compound, space group, case, functional, remark, result, experimental value
AgAuAl2O4, P-6m2, uniaxial [0001] strain of +3%, PBEsol, without LO-TO splitting, maximum zone-center phonon frequency (no LO-TO splitting) 753 1/cm, -
Al6BAs7, R3m, -, PBEsol, -, softest optical mode frequency at q = 0 (negative if unstable) 39.20 1/cm, -
Rb2YScS4, P-3m1, -, r2SCAN, -, average electron effective mass 0.79 m_0, -
Sc2Rh2Zn, Immm, -, MS-PBEl, doubtful: it includes the strain energy of another functional's geometry, heat of formation -0.8 eV per atom, -
CdZn2In2O6, R3m, -, MACE-MPA-0 (machine-learned potential), -, volume 14 Å3/atom, -
Fr6H2BrCl3, Cm, -, PBE0+SOC, -, mixing energy relative to Fr3HCl2 and Fr3HBr2 in the P-3m1 structure 1.290 meV/atom, -
SnTe, P6_3mc, -, r2SCAN+rVV10+SOC, -, density of states N(E) averaged over approximately EF ± 0.2 eV 0.062 states/eV per atom, -
LaSn2, I4_1/amd, -, HSE06, -, volume 31 Å3/atom, -
Ba2Ag2Bi2Se5S, Pm, -, PBEsol, -, theoretical bandgap energy 0.8 eV, -
TiVGe2Si2, F222, -, HSE06, -, heat of formation -0.4 eV per atom, -
ZrSiC2, P3m1, -, SOGGA11, -, heat of formation -0.2 eV per atom, -
La2SeSCl2, Pmn2_1, -, HISS+SOC, -, average electron effective mass 0.56 m_0, -
GaSeI, C2/m, -, HSE06+D3, -, theoretical direct band gap 2.090 eV, -
BaInAs, P3m1, -, PBEsol, -, ΘD (elastic) 191.6 K, -
Na2SrSbH, P4/mmm, -, vdW-DF2, -, average electron effective mass 0.33 m_0, -
MoRuIrO6, P3m1, -, r2SCAN, -, density of states N(E) averaged over approximately EF ± 0.2 eV 0.252 states/eV per atom; spin polarization near EF 8.91 %; highest spin moment of any atom 1.369 μ_B, -
NaCa2AsO, P4/mmm, -, SOGGA, -, average electron effective mass 0.20 m_0, -
Ba2TaO4, I4/mmm, at a pressure of 4 GPa, r2SCAN, -, unit cell dimension a 4.049 Å; unit-cell parameter c 13.27 Å; volumetric mass density 7.929 g/cm³; ⟨dNN⟩ 2.195 Å; smallest first-neighbour distance of tantalum 2.020 Å; longest Ta bond length in the first coordination shell 2.025 Å, -
BaAgZn2Ga, Imm2, at a pressure of 1 GPa, r2SCAN, -, longest Ag bond length in the first coordination shell 2.655 Å; volumetric strain -1.831 %, -
ε-FeSi, P213, "+3% biaxial strain in the (001) plane, other dimensions held", PET-MAD-S 1.6 (machine-learned potential), without LO-TO splitting, maximum zone-center phonon frequency (no LO-TO splitting) 431 1/cm, "unstrained FeSi (cubic B20, P213): highest zone-centre phonon = 436 cm⁻¹ (Raman scattering)"
Rb2AgRhF6, Fm-3m, -, r2SCAN, without LO-TO splitting, maximum zone-center phonon frequency (no LO-TO splitting) 511 1/cm, -
Ga3AlPSb3, Cm, "(010) plane strained biaxially by +2%, remaining dimensions unchanged", B1WC, -, theoretical bandgap energy 0.6 eV, -
K2InTlI6, R3, -, PET-OMat-S (machine-learned potential), -, B0 11 GPa, -
GaAuBi2, R3m, -, HSE06, -, density of states N(E) averaged over approximately EF ± 0.2 eV 0.422 states/eV per atom; Fermi-surface average of vF 6.796 10⁵ m/s, -